tetragonal ordered W$_{0.5}$Mo$_{0.5}$Pt$_2$ (space group P4/mmm, No. 123) by r²SCAN-L -> average volume per atom 15.6 Å³ per atom
monoclinic BiSbSeTe$_2$ (space group P2/m, No. 10) by r²SCAN+rVV10 -> average volume per atom 32.0 Å³ per atom
tetragonal BaCa$_2$LaAu (space group P4/mmm, No. 123) by optB88-vdW -> average volume per atom 39.5 Å³ per atom
tetragonal CuAlSe$_2$ (space group P4$_2$/m, No. 84), +1.5% biaxial strain in the (001) plane by r²SCANh -> average volume per atom 27.2 Å³ per atom [measured: unstrained CuAlSe2 (I-42d): volume 21.54 Å³/atom (diffraction)]
trigonal HfTiSnO$_6$ (space group P312, No. 149), at 1.5 GPa by r2SCAN -> average volume per atom 11.4 Å³ per atom
Mn2FeCoNi8 (space group Fmmm) by MEAM (force field) (remark: not the ground state) -> average volume per atom 11.3 Å³ per atom
Fe3ZnC (space group Pm-3m) by PBEsol -> average volume per atom 10.3 Å³ per atom
tetragonal WCo$_2$GeSi$_2$ (space group P4mm, No. 99) by r2SCAN -> average volume per atom 12.1 Å³ per atom
AuCu I, +2% uniaxial strain along [110] by TPSS -> average volume per atom 14.5 Å³ per atom [measured: unstrained AuCu (P4/mmm): volume 14.39 Å³/atom (diffraction)]
trigonal BaSr$_2$CoSi$_2$O$_8$ (space group P$\bar{3}$m1, No. 164) by r2SCAN -> average volume per atom 13.2 Å³ per atom
trigonal Hf$_3$Ti$_2$SSe$_9$ (space group P3m1, No. 156) by vdW-DF2 -> average volume per atom 26.5 Å³ per atom
tetragonal PbTiO$_3$, +3% biaxial strain in the (100) plane by r2SCAN -> average volume per atom 13.7 Å³ per atom [measured: unstrained PbTiO3 (P4mm): volume 12.66 Å³/atom (90 K, diffraction)]
tetragonal Ta$_6$WPt (space group I4/mmm, No. 139) by PBEsol -> average volume per atom 17.0 Å³ per atom
In3BP3Sb (space group P3m1) by r2SCAN -> average volume per atom 24.3 Å³ per atom
fcc Au, +0.75% uniaxial strain along [111] by PBEsol -> average volume per atom 17.0 Å³ per atom [measured: unstrained Au (Fm-3m): volume 16.88 Å³/atom (293 K, diffraction)]
rhombohedral La$_2$SbTe (space group R3m, No. 160) by PET-MAD-S 1.6 (machine-learned potential) -> average volume per atom 35.1 Å³ per atom
Y2FeNi (space group P4/mmm) by r2SCAN -> average volume per atom 20.0 Å³ per atom
rhombohedral Cd$_2$Zn$_3$S$_2$Te$_3$ (space group R3m, No. 160), +2.4% biaxial strain in the (0001) plane by r²SCAN+D4 -> average volume per atom 27.8 Å³ per atom
cubic K$_2$HfTaO$_6$ (space group Fm$\bar{3}$m, No. 225) by r2SCAN -> average volume per atom 13.5 Å³ per atom
Cs2PbCl2At2 (space group I4/mmm), -1% uniaxial strain along [110] by BEEF-vdW -> average volume per atom 48.9 Å³ per atom
SiO2 (space group C2), -0.75% uniaxial strain along [100] by Tersoff (force field) -> average volume per atom 18.7 Å³ per atom [measured: unstrained SiO2 (P3221): volume 12.56 Å³/atom (298 K, diffraction)]
orthorhombic B$_4$Se$_4$Cl$_3$F (space group Amm2, No. 38) by rVV10 -> average volume per atom 23.3 Å³ per atom
trigonal RbPbTlBr$_6$ (space group P312, No. 149) by r²SCAN+rVV10 -> average volume per atom 38.4 Å³ per atom
rhombohedral YNiGa$_2$ (space group R$\bar{3}$m, No. 166) by HSE06 -> average volume per atom 18.1 Å³ per atom [measured: YNiGa2 (Cmcm): volume 17.18 Å³/atom (diffraction)]
3R-CuInO$_2$, -0.5% uniaxial strain along [0001] by r²SCAN-L -> average volume per atom 13.9 Å³ per atom [measured: unstrained CuInO2 (R-3m): volume 13.60 Å³/atom (diffraction)]
SrSnO3 (space group Cmcm), -0.8% uniaxial strain along [100] by CHGNet 0.3.0+D3(BJ) (machine-learned potential) -> average volume per atom 13.4 Å³ per atom [measured: unstrained SrSnO3 (Pnma): volume 13.07 Å³/atom (diffraction)]
CsRbLi2Se2 (space group P4mm) by LDA -> average volume per atom 25.8 Å³ per atom
tetragonal Ba$_2$BeN$_2$ (space group I4/mmm, No. 139), -0.75% uniaxial strain along [100] by PBEsol -> average volume per atom 19.7 Å³ per atom
tetragonal HfAg$_2$Au (space group I4/mmm, No. 139) by WC -> average volume per atom 17.5 Å³ per atom
tetragonal BeMgZn$_2$S$_4$ (space group P$\bar{4}$2m, No. 111), -1% biaxial strain in the (100) plane by PET-OMat-S (machine-learned potential) -> average volume per atom 19.1 Å³ per atom
tetragonal Pd$_8$Al (space group I4/mmm, No. 139) by r2SCAN -> average volume per atom 14.7 Å³ per atom
tetragonal Zr$_2$Ti$_3$MoC$_6$ (space group P4/mmm, No. 123) by PET-MAD-S 1.6 (machine-learned potential) -> average volume per atom 11.2 Å³ per atom